DFT results

When Fe2 Ir1 Ni5 (space group I4/mmm, tetragonal) (at 8 GPa) is calculated with GGA-PBE, the unit-cell parameter a is 5.020 Å, the c-axis lattice parameter is 7.188 Å, the density is 10.95 g/cm^3, the average nearest-neighbor distance is 2.510 Å, the d_min(Ir–first shell) is 2.510 Å and the longest Ir–X distance (X = first-shell neighbor) is 2.526 Å.

When hcp Ag (-0.5% uniaxial strain along [0001]) is calculated with DFT-LDA, the V/N is 16.3 A^3/atom. Experiment gives unstrained Ag (P63/mmc) a volume of 17.81 Å³/atom (diffraction).

We ran GGA-PBEsol on Sr2GaTaO6 (space group I4/m) (-3% uniaxial strain along [001]) and found that its V/N is 12.1 A^3/atom. As measured, unstrained Sr2GaTaO6 (I4/m) has a volume of 12.27 Å³/atom (298 K, diffraction).

When ZrHf3O8 (space group Cmmm) (+5.4% shear strain between [001] and [100]) is calculated with GGA-PBE, the average nearest-neighbor distance is 2.092 Å, the d_min(O–first shell) is 2.073 Å and the longest O–X distance (X = first-shell neighbor) is 2.141 Å.

We ran DFT-LDA on ordered In0.6Ga0.4Sb (space group R3m, rhombohedral) and found that its V/N is 31.4 A^3/atom.

When Cu1 Li2 Na1 Se4 Ti1 (space group P-42m, tetragonal) (-3% biaxial strain in the (001) plane) is calculated with DFT-LDA (remark: doubtful), the CBM effective mass is 1.20 m_e.

We ran GGA-PBEsol on tetragonal PbTiO3 (space group P4mm) (+3% uniaxial strain along [001]) and found that its unit-cell parameter a is 3.838 Å, its density is 7.792 g/cm^3, its average nearest-neighbor distance is 1.984 Å, its d_min(O–first shell) is 1.754 Å, its longest O–X distance (X = first-shell neighbor) is 1.966 Å and its mean ε_trans is -0.622 %. Experimentally, unstrained PbTiO3 (tetragonal perovskite, P4mm) has a = 3.896, c = 4.144 Å (298 K). Experimentally, unstrained PbTiO3 (tetragonal, P4mm) has a density of 7.94 g/cm³ (calculated from crystal structure).

We ran PBE+U on O6 Pb2 Ti1 Zr1 (space group Amm2, orthorhombic) and found that its m_h* (harmonic average over directions) is 0.579 m_e.